According to PET-OMat-S+D3(BJ) (machine-learned potential), orthorhombic Li$_{4}$CuNBrCl in No. 44 (-1% biaxial strain in the (010) plane) has a volume of 15.3 Å^3/atom. At the DFT-PBEsol level, tetragonal TiVW$_{2}$ in No. 123 shows a volume of 14.8 Å^3/atom. According to HISS, rhombohedral In$_{5}$As$_{2}$Sb$_{3}$ in No. 160 has a volume of 31.7 Å^3/atom. According to OFR2, tetragonal Cu$_{2}$Ag$_{2}$SnSb in No. 99 has a volume of 17.8 Å^3/atom. According to DFT-r2SCAN, tetragonal TaAu in No. 129 has a volume of 17.6 Å^3/atom. According to DFT-r2SCAN, monoclinic niobium diarsenide in No. 12 has a volume of 18.2 Å^3/atom. When it is measured, the volume is 18.01 Å³/atom (295 K, diffraction). At the DFT-r2SCAN level, VHfTaC3 in Imm2 shows a volume of 10.9 Å^3/atom. According to DFT-HSE06, rhombohedral SbRhF$_{6}$ in No. 148 (remark: doubtful: it relaxed to a cell whose proportions differ from the given one's by over 8%) has a volume of 16.4 Å^3/atom. At the PET-MAD-S 1.6 (machine-learned potential) level, monoclinic Si$_{6}$GeCSn$_{4}$ in No. 5 shows a volume of 22.7 Å^3/atom. At the DFT-r2SCAN level, WZ aluminum arsenide (at 3 GPa) shows a volume of 22.1 Å^3/atom. Experimentally, AlAs (F-43m) at ambient pressure has a volume of 22.67 Å³/atom (diffraction). At the DFT-HSE06 level, tetragonal Zr$_{3}$RhNi$_{2}$ in No. 123 shows a volume of 16.7 Å^3/atom. At the PET-OMAD-S (machine-learned potential) level, trigonal RbKZn$_{2}$As$_{2}$ in No. 164 shows a volume of 26.8 Å^3/atom.